compound  symmetry  system  theory  remark  result  measured
NbSi2C3  P3m1  Y(Nb) center, 11.1% Y doping  DFT (PBEsol)  -  density of states within about 0.4 eV of the Fermi level 0.309 states/eV per atom  -
Ga4Al4P3As5  Pm  Si(Ga) center (site 4 of 4), 1 out of 8  DFT (PBE)  doubtful: it includes the strain energy of another functional's geometry  substitution energy 1.34 eV  -
beta-GaS  P63/mmc  sheet, 1 layer  HSE06@PBE  -  ionization potential 6.84 eV  GaS (P63/mmc): ionisation energy 6.5 eV (ultraviolet photoemission in ultrahigh vacuum)
CoFe  Cmme  -  DFT-LDA  -  density of states within about 0.2 eV of the Fermi level 1.293 states/eV per atom; mean Fermi velocity 2.485 10⁵ m/s; spin polarisation near the Fermi level -49.46 %; largest spin moment on one atom 2.353 μB  Fe0.5Co0.5 (alloy): ordered moment 2.9 μB (for Fe, neutron diffraction)